Computed values

optB86b-vdW predicts that tetragonal BaHfN2 [I-42d, tetragonal] has a volume of 19 Å³ per atom.
HISS gives tetragonal YRh2Sn [I4/mmm, tetragonal] a volume of 18 Å³ per atom.
LDA+U gives cubic AlVO4 [F-43m, cubic] a volume of 21 Å³ per atom.
r²SCAN predicts that orthorhombic SrO3 [Aea2, orthorhombic] (at 5 GPa) has a volume of 13 Å³ per atom.
DFT-LDA gives zinc blende InN (-2.4% uniaxial strain along [111]) a volume of 15 Å³ per atom. Experiment gives unstrained InN (P63mc) a volume of 15.39 Å³/atom (diffraction).
r²SCAN predicts that Au2Al2STeSe2 [C2] has a volume of 25 Å³ per atom.
GGA-PBEsol predicts that cubic Ba2LaFeO6 [Fm-3m, cubic] (remark: not the ground state) has a volume of 14 Å³ per atom.
MS1 predicts that triclinic MgGa2Te3Se [P1, triclinic] has a volume of 31 Å³ per atom.
DFT-LDA gives PtRhB2 [I-4m2] (at 4.5 GPa) a volume of 13 Å³ per atom.
optB88-vdW predicts that cubic La3AlO [Pm-3m, cubic] has a volume of 26 Å³ per atom.
LAK gives rock-salt ScS [Fm-3m] (-2.25% uniaxial strain along [001]) a volume of 18 Å³ per atom. In experiments on unstrained ScS (Fm-3m), the volume is 17.23 Å³/atom (diffraction).
PET-OMAD-S (machine-learned potential) gives CdSnPAs [I212121] (+1% biaxial strain in the (100) plane) a volume of 27 Å³ per atom.
PET-OMAD-S (machine-learned potential) gives tetragonal Li2MgSnSe4 [I-4, tetragonal] a volume of 25 Å³ per atom.
GGA-PBEsol gives antiperovskite Sc3InN a volume of 17 Å³ per atom. Experimentally, it has a volume of 17.60 Å³/atom (diffraction).
r²SCAN predicts that tetragonal BaSnN2 [P4/nmm, tetragonal] has a volume of 18 Å³ per atom.
SCAN gives tetragonal ScInAl2N4 [P-4m2, tetragonal] (+0.8% biaxial strain in the (001) plane) a volume of 13 Å³ per atom.